First-principles data

- orthorhombic AuCu₅Zn₂ (Pbam, no. 55), neutral vacancy on the Zn sublattice (V(Zn)), 32-atom cell, chemical potentials of the pure elements: PET-OMat-S (machine-learned potential) defect formation energy 1.25 eV
- monoclinic Al₂SnWO₈ (Cm, no. 8), neutral vacancy on the Al sublattice (V(Al)) (site 2 of 2), 36-site supercell: DFT (r2SCAN) cell spin magnetic moment 3 μ_B, largest single-site spin moment (m_max) 0.430 μ_B
- tetragonal Zr₅RuCo₄ (101) (P4/mmm, no. 123), 9.3-Å-thick slab: hybrid DFT (HSE06) calculated band-gap energy 0.00 eV
- hexagonal TiVInC (101̄0) (P6₃mc, no. 186), 13.2-Å-thick slab: DFT (PBEsol) electron work function 3.78 eV
- Cu2GeS3 (Imm2), In substituting for Ge, 1 in 5: DFT-LDA N(E) within ~0.4 eV of EF 0.239 states/eV per atom
- orthorhombic ordered Mg₀.₂Zn₀.₈O (010) (Immm, no. 71), 4.3-Å-thick slab: DFT (r2SCAN) electron affinity (EA) 3.45 eV; vs measured: Mg0.2Zn0.8O (P63mc): electron affinity 3.7 eV (film, UPS and UV-vis Tauc gap)
- hexagonal La₃AuGa₃Ge₂ (101̄0) (P6̄2m, no. 189), 6.3-Å-thick slab: vdW-DF2 electron work function 2.37 eV
- tetragonal In₂AlTe₄ (I4̄2m, no. 121): DFT-LDA cell volume per atom 32.5 Å^3/atom